Simulation summary

ordered BeZnS1.5Se0.5 in P3m1 by revPBE → hole mass (harmonic mean over directions) 0.423 m_e
YBiTa2O4S4, two-dimensional crystal by DFT-PBEsol (remark: doubtful) → electron effective mass 1.02 electron masses
KMnVO4 (potassium manganese vanadium oxide) in Pnma by PBE+U → formation energy -2.29 eV per atom
intermetallic Co5Pt3Pd2 in P2/m, NM calculation by LDA (VWN) → density of states within about 0.4 eV of the Fermi level 2.153 states/eV per atom
SrCaScIrO6 in F-43m by MACE-MPA-0 (machine-learned potential) → volume 12.9 Å³ per atom
SrAl2HfO6 in P4/mmm by DFT-PBE → volume 10.2 Å³ per atom
MoSSe, two-dimensional crystal by PET-OMat-S (machine-learned potential) → lowest optical phonon at the zone centre (negative if imaginary) 200.6 cm⁻¹
fluorite-type PtIn2 by PW91 → volume 22.7 Å³ per atom; vs lab value: volume = 21.37 Å³/atom (diffraction)
PtPdSi2 (platinum palladium silicide) in Cc by PET-OMat-S (machine-learned potential) → volume 15.2 Å³ per atom
α-Al2O3 in R-3c by RPBE → volume 8.9 Å³ per atom; vs lab value: volume = 8.47 Å³/atom (diffraction)
Hf2V in P-6m2 by DFT-PBE → density of states within about 0.2 eV of the Fermi level 1.024 states/eV per atom, mean Fermi velocity 2.733 10⁵ m/s
PbRhPAs in P3m1 by WC → volume 23.3 Å³ per atom
intermetallic CoCu in P3m1, (0001) in-plane biaxial strain of -0.5% by PET-OMat-S (machine-learned potential) → volume 11.3 Å³ per atom
intermetallic Pt2Bi in P4/nmm by TPSS → computed band gap 0.00 eV
Ge3S2Se4, two-dimensional crystal by DFT (LDA) (remark: doubtful) → work function 5.80 eV
Li2Cu2NCl in Immm by DFT-PBEsol (remark: doubtful) → hole mass (harmonic mean over directions) 1.550 m_e
B2 YAg by DFT-PBE → density 6.757 g/cm³, mean distance to the nearest neighbour 3.155 Å, lattice constant a 3.643 Å, mean distance from the Y site to its 8 nearest neighbours 3.155 Å; vs lab value: a = 3.61 Å (diffraction)
NiO (nickel oxide) in Fm-3m by rSCAN (remark: doubtful) → density of states within about 0.2 eV of the Fermi level 0.831 states/eV per atom, mean Fermi velocity 4.484 10⁵ m/s
anti-K2NiF4-type Ca4P2O by PET-OMat-S (machine-learned potential) → volume 21.9 Å³ per atom
ordered Cd0.5Zn0.5O in P3m1, (0001) in-plane biaxial strain of +1.5% by DFT (r2SCAN) → strain normal to the (0001) plane -1.528 %
monoclinic NaOH, (001) in-plane biaxial strain of -1% by PBE+D4 → electron effective mass 0.48 electron masses
CrNiSe2 in P-3m1, at 2.5 GPa by hybrid DFT (HSE06) → computed band gap 0.00 eV
La2LuScO6 (lanthanum lutetium scandium oxide) in Pm by DFT-PBE → electron effective mass 0.67 electron masses
Sc3In2AlN6 (scandium indium aluminum nitride) in C2/m by DFT-PBE → shortest distance from In to its first shell of neighbours 2.277 Å, longest distance from In to its first shell of neighbours 2.328 Å